Within PET-OMAD-S (machine-learned potential), MgTiAu4 intermetallic in Cmmm, orthorhombic is found to have a polycrystalline shear modulus in the Voigt-Reuss-Hill approximation of 48.48 GPa, an E_VRH of 130.2 GPa, a ν_H of 0.343, a longitudinal sound velocity v_l (polycrystalline) of 3.771 km/s, a v_t (polycrystal) of 1.842 km/s and a Θ_D (elastic) of 241.2 K.
Within DFT-PBEsol, magnesium peroxide in Pa-3, cubic (+1.5% strain applied along the [001] axis) (remark: without LO-TO splitting) is found to have a maximum zone-center phonon frequency (no LO-TO splitting) of 900 cm-1.
the cesium indium ruthenium hydride CsInRuH6 in P312, trigonal was studied in DFT (LDA), where its lowest ω_opt(Γ) (< 0 if imaginary) equals 37.65 cm-1, its relative permittivity ε_r (electronic contribution, averaged over directions) equals 4.926, its direction-averaged n(0) equals 2.220 and its birefringence (n_e − n_o) equals -0.398.
When unstrained WCo3 (P63/mmc) is measured, the volume is 11.69 Å³/atom (diffraction). D019 WCo3 in P63/mmc (-2% uniaxial strain along [0001]) was studied in DFT (r2SCAN), where its average volume per atom equals 11.2 Å^3/atom.
Within hybrid DFT (HSE06), Zn5OSe4 in I-4m2, tetragonal is found to have a calculated electronic band gap of 1.96 eV.
Zr2TiS3H3I3 in Cm was studied in r2SCAN+D3(BJ), where its hole conductivity effective mass (directional harmonic mean) equals 1.173 m_e.
AuGeAs2 in C2/m, monoclinic (under an applied pressure of 20 GPa) was studied in PET-OMAD-S (machine-learned potential) (remark: doubtful: it relaxed to a cell whose proportions differ from the given one's by over 8%; without LO-TO splitting), where its maximum zone-center phonon frequency (no LO-TO splitting) equals 256 cm-1.
the tantalum vanadium germanide TaVGe in Imma, orthorhombic was studied in r2SCAN+SOC, where its density of states N(E) averaged over approximately E_F ± 0.2 eV equals 0.650 states/eV per atom.
Within EAM (force field), WPt2 intermetallic in Immm, orthorhombic ((001) biaxial strain, ε_∥ = +3%, ε_⊥ = 0) is found to have a lowest ω_opt(Γ) (< 0 if imaginary) of 31.97 cm-1.
Within r2SCAN+D3(BJ)-ATM+SOC, VRh2Pt in Ama2 is found to have a formation enthalpy of -0.46 eV/atom.
HgZn7S6Te2 in P3m1 (+2% biaxial strain in the (0001) plane) was studied in DFT (r2SCAN), where its E_strain equals 6.902 meV/atom and its mean in-plane stress (negative in compression) equals 2.384 GPa.
Within MACE-MPA-0 (machine-learned potential), Mo2Ag2Cu intermetallic in I4mm, tetragonal ([001] axis strained by +2.4%, remaining dimensions unchanged) (remark: without LO-TO splitting) is found to have a maximum zone-center phonon frequency (no LO-TO splitting) of 179 cm-1.
Within hybrid DFT (HSE06), the magnesium mercury oxide Mg2HgO3 in C2/c, monoclinic (remark: doubtful: it includes the strain energy of another functional's geometry) is found to have a formation enthalpy of -1.77 eV/atom.
Within PET-OMAD-S (machine-learned potential), Lu2Tl2SSe3 in P3m1, trigonal is found to have a polycrystalline shear modulus in the Voigt-Reuss-Hill approximation of 19.74 GPa, an E_VRH of 51.50 GPa, an elastic constant C11 of 63.82 GPa, an elastic constant C12 of 30.39 GPa, an elastic constant C13 of 31.44 GPa and an elastic constant C33 of 83.65 GPa.
Si7C in Amm2 was studied in DFT-PBEsol, where its density of states N(E) averaged over approximately E_F ± 0.2 eV equals 0.114 states/eV per atom.
A15 V3Sn (-1.5% strain applied along the [110] axis) was studied in GAM, where its lowest ω_opt(Γ) (< 0 if imaginary) equals 106.3 cm-1.
the yttrium scandium germanide YScGe in P4/nmm, tetragonal was studied in hybrid DFT (HSE06), where its density of states N(E) averaged over approximately E_F ± 0.2 eV equals 0.446 states/eV per atom, its polycrystalline shear modulus in the Voigt-Reuss-Hill approximation equals 60.50 GPa, its E_VRH equals 144.2 GPa, its elastic constant C11 equals 139.2 GPa, its elastic constant C12 equals 53.87 GPa and its elastic constant C13 equals 34.36 GPa.
Within DFT (r2SCAN), KInS2 in R3m (on the lattice of TlInS2) is found to have a calculated lowest direct bandgap of 2.547 eV.
Within HISS, Mg2AgZn2Hg intermetallic in C2/m, monoclinic (+2.25% biaxial strain parallel to (001)) (remark: doubtful) is found to have an E_strain of 8.618 meV/atom.
BaSr3Mg2Sb3As in Cm, monoclinic was studied in hybrid DFT (HSE06) (remark: doubtful), where its electron band mass equals 0.34 m_e.
Within r2SCAN+D3(BJ)-ATM, the strontium gold oxide SrAuO2 in R-3m, rhombohedral is found to have an average volume per atom of 19.7 Å^3/atom.
Within MACE-MPA-0 (machine-learned potential), MnCo2Al intermetallic in Fm-3m, cubic (remark: without LO-TO splitting) is found to have a maximum zone-center phonon frequency (no LO-TO splitting) of 325 cm-1.
the copper calcium chloride Cu2CaCl4 in P-42m, tetragonal was studied in DFT (r2SCAN), where its lowest ω_opt(Γ) (< 0 if imaginary) equals 34.53 cm-1, its relative permittivity ε_r (electronic contribution, averaged over directions) equals 3.303, its direction-averaged n(0) equals 1.817 and its birefringence (n_e − n_o) equals -0.031.
Within DFT (LDA), La2In3GaAl4 in Amm2 is found to have a calculated electronic band gap of 0.00 eV.
the strontium silver oxide SrAgO2 in P4/mmm, tetragonal (-0.8% strain applied along the [001] axis) was studied in BEEF-vdW, where its average volume per atom equals 15.6 Å^3/atom.
When NiWO4 (P2/c) is measured, the ordered moment is 2.25 μB (for Ni, by neutron diffraction, on a single crystal). Within DFT-PBEsol, nickel tungstate in P2/c, monoclinic ((001) biaxial strain, ε_∥ = +2%, ε_⊥ = 0) (remark: not the ground state) is found to have a maximum local spin moment of 1.551 μ_B, an E_strain of 9.464 meV/atom and a mean in-plane stress (negative in compression) of 6.909 GPa.
CaMg2Au2 in I4/mmm was studied in DFT (r2SCAN), where its electrical resistivity at 300 K equals 9.0 μΩ-cm.
β-selenium dioxide was studied in PBE0, where its calculated electronic band gap equals 5.92 eV.
Within HSEsol, inverse Heusler Mn2NiGa in F-43m is found to have a calculated electronic band gap of 0.00 eV.
Within r2SCAN-L, the rubidium potassium silver antimonide RbK2Ag3Sb2 in R-3m, rhombohedral is found to have an average volume per atom of 31.8 Å^3/atom.
Within DFT (LDA), the silver iridium sulfide AgIrS2 in R3m, rhombohedral is found to have an average volume per atom of 16.5 Å^3/atom.
RbScTe2 in R-3m was studied in DFT (r2SCAN) (remark: without LO-TO splitting), where its maximum zone-center phonon frequency (no LO-TO splitting) equals 234 cm-1.